{"compound": "CsPF6 (cesium hexafluorophosphate)", "space_group": "R-3", "method": "G0W0@r2SCAN", "minimum direct G0W0 band gap (r2SCAN starting point) [eV]": 13.32, "direct QP gap minus fundamental QP gap (G_0W_0 from r2SCAN) [eV]": 0.08}
{"compound": "Sr2AlAsO6", "space_group": "Fm-3m", "method": "G0W0@r2SCAN", "minimum direct G0W0 band gap (r2SCAN starting point) [eV]": 4.19, "direct QP gap minus fundamental QP gap (G_0W_0 from r2SCAN) [eV]": 0.00}
{"compound": "ZnCo2S4", "space_group": "Fd-3m", "system": "start: r²SCAN", "method": "G0W0@r2SCAN", "minimum direct G0W0 band gap (r2SCAN starting point) [eV]": 1.39, "direct QP gap minus fundamental QP gap (G_0W_0 from r2SCAN) [eV]": 0.07}
{"compound": "PrLuO3 perovskite", "method": "G0W0@r2SCAN", "remark": "4f levels left out", "minimum direct G0W0 band gap (r2SCAN starting point) [eV]": 6.80, "direct QP gap minus fundamental QP gap (G_0W_0 from r2SCAN) [eV]": 0.06}
{"compound": "RhNbO4", "space_group": "I4_1md", "system": "start: r²SCAN", "method": "G0W0@r2SCAN", "minimum direct G0W0 band gap (r2SCAN starting point) [eV]": 1.95, "direct QP gap minus fundamental QP gap (G_0W_0 from r2SCAN) [eV]": 0.01}
{"compound": "TlRhSnBr6", "space_group": "R3", "system": "start: r²SCAN", "method": "G0W0@r2SCAN", "minimum direct G0W0 band gap (r2SCAN starting point) [eV]": 2.75, "direct QP gap minus fundamental QP gap (G_0W_0 from r2SCAN) [eV]": 0.13}
{"compound": "LiBO2 (lithium metaborate)", "space_group": "P2_1", "system": "start: r²SCAN", "method": "G0W0@r2SCAN", "minimum direct G0W0 band gap (r2SCAN starting point) [eV]": 8.92, "direct QP gap minus fundamental QP gap (G_0W_0 from r2SCAN) [eV]": 0.00, "experiment": "LiBO2 (P21/c): optical gap = 7.56 eV (vacuum-UV transmission cutoff)"}
{"compound": "ordered Ge0.5Si0.5HCl3", "space_group": "P3", "method": "G0W0@r2SCAN", "minimum direct G0W0 band gap (r2SCAN starting point) [eV]": 8.39, "direct QP gap minus fundamental QP gap (G_0W_0 from r2SCAN) [eV]": 0.00}